Computed values

When the (10-10) surface plane of wurtzite InN (12.3 Å thin film) is calculated with PBE+D3, the calculated smallest valence-to-conduction band gap at the same k-point is 0.329 eV. In experiments on bulk InN (P63mc), the band gap is 0.68 eV (300 K, direct).
When SnSiO4 (space group P21) is calculated with HSE06@PBE, the calculated smallest valence-to-conduction band gap at the same k-point is 4.831 eV.
We ran DFT-PBEsol on the (10-11) surface plane of SiSn (space group R-3m) (H-terminated 3.6 Å slab) and found that its calculated smallest valence-to-conduction band gap at the same k-point is 1.509 eV.
When the (11-20) surface of NaYF4 (space group R-3m) (7.7 Å film) is calculated with vdW-DF, the calculated smallest valence-to-conduction band gap at the same k-point is 6.176 eV.
We ran r2SCAN+rVV10 on PdNa2C2 (space group P-3m1) and found that its calculated smallest valence-to-conduction band gap at the same k-point is 1.029 eV. Experimentally, it has a smallest direct gap of 2.09 eV (powder, diffuse reflectance).
We ran DFT-r2SCAN on the (100) surface plane of Pb2SSe (space group P4/nmm) (4.3 Å thin film) and found that its calculated smallest valence-to-conduction band gap at the same k-point is 2.070 eV. Experimentally, bulk PbS0.5Se0.5 (alloy, Fm-3m) has a band gap of 0.33 eV (300 K).
When GaInSc2N4 (space group P21/m) is calculated with DFT-HSE06, the calculated smallest valence-to-conduction band gap at the same k-point is 2.610 eV.
We ran HSE06@PBE on a nanosheet of MoWO6 (space group Pmn21) (1-layer-thick film) and found that its calculated smallest valence-to-conduction band gap at the same k-point is 3.842 eV.
When the (010) surface plane of AlInP2 (space group Cm) (4.0 Å thin film) is calculated with DFT-PBEsol, the calculated smallest valence-to-conduction band gap at the same k-point is 2.126 eV. In experiments on Al0.5In0.5P (alloy, F-43m), the smallest direct gap is 2.69 eV (film, 5 K).
We ran HSE06@PBE on the (10-10) surface of wurtzite GaAs (space group P63mc) (6.9 Å film) and found that its calculated smallest valence-to-conduction band gap at the same k-point is 1.770 eV. When bulk GaAs (zincblende, F-43m) is measured, the band gap is 1.42 eV (300 K, spectroscopic ellipsometry).
When the (001) surface plane of NaCl-type LiI (14.8 Å thin film) is calculated with LAK, the calculated smallest valence-to-conduction band gap at the same k-point is 5.237 eV. In experiments on bulk LiI (Fm-3m), the band gap is 5.9 eV.
We ran HSE06@PBE on the (110) surface plane of chalcopyrite SnMgAs2 (8.6 Å thin film) and found that its calculated smallest valence-to-conduction band gap at the same k-point is 1.747 eV.
We ran PBE0@PBE on WMoTe4 (space group Pmma) and found that its calculated smallest valence-to-conduction band gap at the same k-point is 1.931 eV.
We ran PBE+D3(BJ) on a (10-10)-oriented slab of MgTe (t ≈ 7 Å, outermost Te atoms replaced with Se) and found that its calculated smallest valence-to-conduction band gap at the same k-point is 1.647 eV.
When the (110) surface plane of cubic BN (5.1 Å thin film) is calculated with PBE0@PBE, the calculated smallest valence-to-conduction band gap at the same k-point is 5.690 eV. Experiment gives BN (hexagonal (h-BN), P63/mmc) a smallest direct gap of 6.45 eV (film, doped, 300 K, photocurrent excitation spectroscopy).
When the (001) surface plane of Al4GeO8 (space group C2/m) (7.6 Å thin film) is calculated with DFT-PBE, the calculated smallest valence-to-conduction band gap at the same k-point is 1.688 eV.